Computed values

crystal & symmetry & case & method & remark & result & expt. \\
\hline
Na5LiS6 & Amm2 & +1.6% biaxial strain in the (010) plane & DFT (PBEsol) & - & harmonic mean of the directional hole effective masses 0.941 mₑ; strain energy per atom 1.765 meV/atom; mean in-plane stress σ$_{∥}$ (positive = tensile) 0.972 GPa & - \\
HfTiSi2O8 & Pmmm & -3% biaxial strain in the (010) plane & DFT (PBEsol) & - & harmonic mean of the directional hole effective masses 2.025 mₑ; strain energy per atom 39.45 meV/atom; mean in-plane stress σ$_{∥}$ (positive = tensile) -22.54 GPa & - \\
ZrPtS$_{2}$Se$_{2}$ & - & 2D slab, +3% in-plane uniaxial strain perpendicular to the shortest lattice vector, other dimensions fixed & GFN1-xTB (tight binding) & - & harmonic mean of the directional hole effective masses 1.303 mₑ; strain energy per atom 2.890 meV/atom; uniaxial stress as force per unit width (positive for tension) 0.782 N/m & - \\
defect chalcopyrite HgGa$_{2}$S$_{4}$ & - & ε = +2% along [001], all other strain components zero & DFT (PBEsol) & - & harmonic mean of the directional hole effective masses 0.385 mₑ; strain energy per atom 1.420 meV/atom; axial stress under uniaxial loading (tensile positive) 1.192 GPa & - \\
SnGeSi$_{2}$O$_{8}$ & Immm & -1% axial strain in the [100] direction & LAK & - & harmonic mean of the directional hole effective masses 1.382 mₑ; strain energy per atom 1.539 meV/atom; axial stress under uniaxial loading (tensile positive) -4.857 GPa & - \\
Li2PdH4 & I4/mmm & - & DFT (PBE) & - & harmonic mean of the directional hole effective masses 1.230 mₑ; G$_{VRH}$ 12.28 GPa; modulus of elasticity (Hill average) 32.01 GPa; elastic stiffness constant C$_{11}$ 77.86 GPa; elastic stiffness constant C$_{12}$ 4.27 GPa & - \\
LaSc$_{2}$FeO$_{6}$ & R3 & - & DFT (PBE) & - & harmonic mean of the directional hole effective masses 3.486 mₑ; maximum local spin moment 4.153 μ_B & - \\
CuMnO$_{2}$ & P-1 & under an applied pressure of 10 GPa & LAK & - & harmonic mean of the directional hole effective masses 2.227 mₑ; maximum local spin moment 3.625 μ_B & CuMnO2 (triclinic low-temperature crednerite (C-1 setting), P-1) at ambient pressure: ordered moment 3.03 μB (for Mn, 4 K, neutron powder diffraction) \\
SnTiO3 & Amm2 & at 10 GPa & r2SCAN meta-GGA & - & harmonic mean of the directional hole effective masses 0.426 mₑ & - \\
Ba$_{2}$SrTi$_{2}$SnO$_{9}$ & Cmmm & - & vdW-DF & doubtful & harmonic mean of the directional hole effective masses 1.303 mₑ & - \\
WMo$_{3}$S$_{4}$Te$_{4}$ & Pm & (001) biaxial strain, ε = +3% & MS2 & - & harmonic mean of the directional hole effective masses 0.909 mₑ & - \\
Mg$_{2}$HgZnTe$_{4}$ & Cm & - & DFT (PBE) & - & harmonic mean of the directional hole effective masses 0.277 mₑ & - \\
Mn$_{2}$ZrTiO$_{6}$ & R3 & +1% axial strain in the [1-100] direction & DFT (PBEsol) & doubtful & harmonic mean of the directional hole effective masses 5.952 mₑ & - \\
YGa2AlN4 & Pm & - & DFT-LDA & - & harmonic mean of the directional hole effective masses 1.705 mₑ & - \\
Cd6S3Se2Te & Cm & -0.5% uniaxial strain along [001] & PBE+D4 & - & harmonic mean of the directional hole effective masses 0.254 mₑ & - \\
Li$_{2}$LuCl$_{5}$ & I4/m & -0.75% axial strain in the [110] direction & WC & doubtful & harmonic mean of the directional hole effective masses 1.264 mₑ & - \\
HgCd3S4 & P3m1 & - & GLLB-SC & - & harmonic mean of the directional hole effective masses 0.341 mₑ & - \\
SnHfSi2O8 & Imm2 & - & r2SCAN meta-GGA & - & harmonic mean of the directional hole effective masses 1.604 mₑ & - \\
GeSi$_{3}$O$_{8}$ & C2 & (001) biaxial strain, ε = -1% & RPBE & - & harmonic mean of the directional hole effective masses 2.422 mₑ & - \\
CdMg$_{3}$S$_{3}$Te & P3m1 & ε$_{biax}$ = +2% in the (0001) plane, all other strains zero & GLLB-SC & - & harmonic mean of the directional hole effective masses 0.549 mₑ & - \\
AlNO$_{4}$ & P3$_{1}$21 & under +1.5% shear between [0001] and [1-100] & DFT (PBEsol) & doubtful & harmonic mean of the directional hole effective masses 5.422 mₑ & - \\
YSc2GaN4 & Cm & at 8 GPa & DFT (PBEsol) & - & harmonic mean of the directional hole effective masses 0.503 mₑ & - \\
LaTa$_{3}$O$_{9}$ & C2/m & -1% axial strain in the [010] direction & rev-vdW-DF2 & doubtful & harmonic mean of the directional hole effective masses 1.579 mₑ & - \\
La$_{2}$ScAlO$_{6}$ & R-3 & +1% axial strain in the [1-100] direction & r2SCAN meta-GGA & - & harmonic mean of the directional hole effective masses 1.408 mₑ & - \\
PbBr2 & R-3m & - & DFT-LDA & doubtful & harmonic mean of the directional hole effective masses 0.934 mₑ & - \\
LiGaBr4 & Cmmm & - & DFT-LDA & - & harmonic mean of the directional hole effective masses 0.962 mₑ & - \\
SnSrZr$_{2}$O$_{6}$ & Amm2 & - & DFT (PBE) & doubtful & harmonic mean of the directional hole effective masses 2.946 mₑ & - \\
BaPdS2 & Imma & - & r2SCAN meta-GGA & - & harmonic mean of the directional hole effective masses 0.734 mₑ & - \\
AlGaO$_{3}$ & Pnma & at the lattice parameters of ScGaO$_{3}$ & r2SCAN meta-GGA & doubtful & harmonic mean of the directional hole effective masses 1.285 mₑ & - \\
bulk Janus 3R-MoSSe & - & (0001) biaxial strain, ε = +1% & GLLB-SC & - & harmonic mean of the directional hole effective masses 0.753 mₑ & - \\
MgZnO$_{2}$ & R3m & - & PBEsol+D3(BJ) & doubtful & harmonic mean of the directional hole effective masses 0.715 mₑ & - \\
KInClBr & Amm2 & - & rev-vdW-DF2 & - & harmonic mean of the directional hole effective masses 0.400 mₑ & - \\